trigonal Nb₄Ta₃Mo₂ (P3̄m1), at 4 GPa by DFT (r2SCAN) -> volume per atom 17.1 Å³ per atom
TiCo4Pt (F-43m), -1.5% biaxial strain in the (111) plane by EAM (force field) -> volume per atom 12.4 Å³ per atom
trigonal In₂Al₆N₅As₃ (P3m1) by PET-OMAD-S (machine-learned potential) -> volume per atom 15.4 Å³ per atom
orthorhombic Sc₃HfN₄ (Cmmm), -1% uniaxial strain along [001] by DFT (r2SCAN) -> volume per atom 11.4 Å³ per atom
cubic Co₃Ni (Pm3̄m), at 8 GPa by MEAM (force field) -> volume per atom 10.6 Å³ per atom
rhombohedral MgLa₂HfO₆ (R3̄) by vdW-DF3-opt2 -> volume per atom 13.0 Å³ per atom
rhombohedral Mg₂Zn₃SSe₄ (R3m), +3% biaxial strain in the (10-10) plane by DFT (PBEsol) -> volume per atom 23.9 Å³ per atom
orthorhombic TaCo (Pmma) by EAM (force field) -> volume per atom 13.7 Å³ per atom
tetragonal NbZn₂ (I4/mmm) by PET-OMat-S (machine-learned potential) -> volume per atom 15.7 Å³ per atom [experiment: NbZn2 (P63/mmc): volume = 15.02 Å³/atom (diffraction)]
tetragonal CdCrRh₄Ga₂ (P4/mmm) by DFT (PBEsol) -> volume per atom 14.0 Å³ per atom
tetragonal CuIn₅ (P4/mmm) by DFT (PBEsol) -> volume per atom 22.7 Å³ per atom
monoclinic Ag₂P₂S₇ (C2/m) by DFT (PBEsol) -> volume per atom 21.8 Å³ per atom
monoclinic La₃YAu₄Ge₄ (C2/m) by PET-OMat-S (machine-learned potential) -> volume per atom 23.5 Å³ per atom
rhombohedral Ag₂CuAl₄ (R3m) by hybrid DFT (HSE06) -> volume per atom 15.9 Å³ per atom
rhombohedral CaPd₄O₈ (R3̄m), +1.5% biaxial strain in the (0001) plane by MACE-MPA-0 (machine-learned potential) -> volume per atom 14.6 Å³ per atom
Cd2Hg3Se2TeS2 (Pm), at 1.5 GPa by DFT (r2SCAN) -> volume per atom 28.3 Å³ per atom
tetragonal Ti₈AgPdZn₂ (I4/mmm), -0.5% uniaxial strain along [001] by DFT (r2SCAN) -> volume per atom 16.3 Å³ per atom
monoclinic FeCo₂Ge₄ (C2/m), +2.4% biaxial strain in the (001) plane by MACE-MPA-0 (machine-learned potential) -> volume per atom 15.3 Å³ per atom
rhombohedral Pb₃CdSe₂Te₂ (R3̄m), +1.5% biaxial strain in the (11-20) plane by DFT (PBEsol) -> volume per atom 29.5 Å³ per atom
rhombohedral V₃Al₂C₂N₃ (R3m), -1% biaxial strain in the (10-10) plane by DFT (PBEsol) -> volume per atom 8.5 Å³ per atom
orthorhombic CS₂ (Pbcn) by HSE06+D3 -> volume per atom 30.3 Å³ per atom
orthorhombic MnRh₂WO₈ (Cmmm), -3.6% biaxial strain in the (100) plane by DFT (PBEsol) -> volume per atom 9.8 Å³ per atom
rhombohedral Fe₄PdAl₂ (R3̄m), at 2 GPa by CHGNet 0.3.0 (machine-learned potential) -> volume per atom 12.4 Å³ per atom
triclinic C₁₀H₆Br₆N₂O₂ (P1̄) by rVV10 -> volume per atom 15.1 Å³ per atom